We ran GGA-PBE on the (11-20) surface of PdCoOSe (space group R3m) (7.9 Å film) and found that its calculated energy gap is 0.00 eV.
When bulk NbO2 (I41/a) is measured, the band gap is 0.88 eV. When an ultrathin sheet of niobium(IV) oxide (NbO$_{2}$) (space group P6$_{3}$/mmc) (2 layers) is calculated with r2SCAN meta-GGA, the calculated energy gap is 0.00 eV.
Experimentally, In0.5Ga0.5N (alloy, wurtzite, P63mc) has a band gap of 1.75 eV (film, 295 K, optical absorption). We ran HSE06@PBE on an ordered In$_{0.5}$Ga$_{0.5}$N(11-20) slab (space group P3m1) (8.4 Å film) and found that its calculated energy gap is 1.70 eV.
Experiment gives bulk GeS0.5Se0.5 (alloy, Pnma) a band gap of 1.38 eV (polarised absorption and photoreflectance). We ran optB86b-vdW on an ultrathin sheet of ordered GeS$_{0.5}$Se$_{0.5}$ (space group P2$_{1}$/m) (2 layers) and found that its calculated energy gap is 1.26 eV.